DFT results

compound & symmetry & case & method & remark & result & measured \\
\hline
Zn$_3$Cd$_2$MgS$_3$Se$_3$ & P31m & - & PET-OMAD-S (machine-learned potential) & - & bulk modulus K 59 GPa & - \\
NbTaN$_2$ & Pmm2 & neutral Ta-on-Nb antisite defect ($\mathrm{Ta_{Nb}}$), 32-atom cell & GGA-PBE & - & N(E) within ~0.4 eV of E$_F$ 0.084 states/eV per atom & - \\
In5GaP4As2 & P1 & neutral As vacancy (next to 4 In), 24-atom cell & B3LYP & doubtful: the step to a band edge, which was taken from another method's bands, may not hold here & calculated energy of the lowest unoccupied state relative to the highest occupied state 0.000 eV & - \\
Al$_2$PAs & R3m & Ga incorporated on the Al sublattice ($\mathrm{Ga_{Al}}$) (next to 4 As), 1 in 16 & PBEsol+D3 & doubtful: it includes the strain energy of another functional's geometry & substitution energy E$_{sub}$ 0.26 eV & - \\
CSi3 & R3m & neutral Si vacancy (next to 3 C), 28-atom cell & MS2 & - & N(E) within ~0.4 eV of E$_F$ 0.142 states/eV per atom & - \\
Ga$_3$PAs$_2$(010) surface & Imm2 & 12.0 Å film & r²SCAN & doubtful: it includes the strain energy of another functional's geometry & surface energy 0.72 J m⁻² & - \\
Au$_4$BrCl$_3$ & Imm2 & - & GGA-PBEsol & - & avg. distance from Br to its 2 NNs 2.402 Å & - \\
Ti3Pb & P63/mmc & (0001) surface, 9.5 Å film & r²SCAN+rVV10 & doubtful: it includes the strain energy of another functional's geometry & surface energy 1.72 J m⁻² & - \\
MgSiO3 & C2/m & - & HSE06@PBE & - & calculated widest band gap in the vicinity of the Fermi level 6.575 eV; calculated energy of the lowest unoccupied state relative to the highest occupied state 6.575 eV & MgSiO3 (enstatite, Pbca): band gap = 8.8 eV (300 K, normal-incidence specular reflectance) \\
zinc oxide(110) surface & F$\bar{4}$3m & 6.5 Å film & SevenNet-l3i5 (machine-learned potential) & - & surface energy 0.88 J m⁻² & - \\
In$_4$Te$_2$SeS & - & 2D form & PBE0@PBE & doubtful & ionization potential 6.41 eV & - \\
GaIn$_3$S$_6$ & R3 & neutral Xe interstitial ($\mathrm{Xe_{i}}$), 30-atom cell, from the pure elements & GGA-PBEsol & doubtful: the cells may differ in a second way, such as a distortion that only some of them made, so their differences needn't come from the stated change & ΔE$_f$ 3.31 eV & - \\
Cd2ZnSSe2 & I-4m2 & - & GGA-PBE & - & formation energy from the elements -0.66 eV atom⁻¹ & - \\
BiSb3SeTe5 & - & neutral Te vacancy (site 2 of 5) in a sheet, 20-atom cell & GGA-PBE & doubtful & ionization potential 4.65 eV & - \\
AlInCu$_2$O$_4$ & P$\bar{3}$m1 & neutral Cu-on-In antisite defect ($\mathrm{Cu_{In}}$), 32-atom cell, from the pure elements & GGA-PBE & doubtful: it includes the strain energy of another functional's geometry & ΔE$_f$ 1.60 eV & - \\
6R-tantalum disulfide & - & 2D form, 2 layers & PBE+D3(BJ) & doubtful & work function Φ 5.87 eV & TaS2 (P63/mmc): work function = 5.6 eV \\
ZrHfSe$_4$(010) surface & P2$_1$/m & 5.9 Å film & HSE06@PBE & - & ionization potential 5.44 eV & - \\
B1 rubidium bromide & - & neutral H interstitial ($\mathrm{H_{i}}$), 32-atom cell, Br-rich & GGA-PBE & - & ΔE$_f$ 2.49 eV & - \\
WNbS$_2$Se$_2$ & P$\bar{6}$m2 & Ta incorporated on the Nb sublattice ($\mathrm{Ta_{Nb}}$), 1 in 4 & DFT-LDA & doubtful: it includes the strain energy of another functional's geometry & substitution energy E$_{sub}$ 0.26 eV & - \\
ZrPtS2Se2 & - & sheet & HSE & doubtful & ionization potential 6.34 eV & - \\
zircon-type yttrium arsenate(110) surface & - & 10.0 Å film & DFT-LDA & - & calculated direct band gap 3.509 eV & - \\
Ga4TeSe2S & P3m1 & P substituting for Se (site 2 of 2), 12.5% P & PBE+D3(BJ) & - & unit cell dimension a 3.819 Å; lattice parameter c 15.50 Å; average bond length at the dopant site (3 nearest neighbors) 2.336 Å; ΔV$_{atom}$/V$_{atom}$ -1.809 % & - \\
ZnSnI5Br & - & sheet & rSCAN & doubtful: it includes the strain energy of another functional's geometry & mixing energy relative to isostructural ZnSnBr$_6$ and ZnSnI$_6$ sheets 3.251 meV atom⁻¹ & - \\
ZnCdS$_2$ & R3m & - & PET-OMat-S (machine-learned potential) & - & average volume per atom 23.1 Å³ per atom & - \\
Al$_2$InBP$_4$(11$\bar{2}$0) surface & P3m1 & 3.8 Å film & PBE0@PBE & - & calculated direct band gap 2.692 eV & - \\
MoW$_3$O$_{12}$ & P4 & - & HSEsol & - & calculated widest band gap in the vicinity of the Fermi level 1.780 eV; calculated energy of the lowest unoccupied state relative to the highest occupied state 1.780 eV & - \\
HfSrCO(11$\bar{2}$0) surface & R3m & 6.9 Å film & PW91 & - & ionization potential 2.84 eV & - \\
W$_2$ZnMgO$_8$ & P2 & neutral missing W atom ($\mathrm{v_{W}}$) (site 2 of 2), 24-atom cell & GGA-PBEsol & - & M$_{tot}$ per cell 6 μ_B; highest spin moment of any atom 0.975 μ_B & - \\
Si$_3$C$_2$Ge(100) surface & Imm2 & 4.8 Å film & MACE-MPA-0 (machine-learned potential) & - & surface energy 1.32 J m⁻² & - \\
Sn$_2$Ge$_2$SSe$_3$ & Pm & 2D form, 2 layers & DFT-LDA & doubtful & electron affinity (EA) 4.39 eV & - \\
orthorhombic LaScO3 & Pnma & - & PBEsol0 & - & calculated widest band gap in the vicinity of the Fermi level 6.593 eV; calculated energy of the lowest unoccupied state relative to the highest occupied state 6.593 eV & band gap = 6.0 eV (onset of optical conductivity) \\
PdMnTe$_2$(10$\bar{1}$0) surface & P$\bar{3}$m1 & 7.1 Å film & GGA-PBEsol & - & magnetic moment 0.94 μB/atom & - \\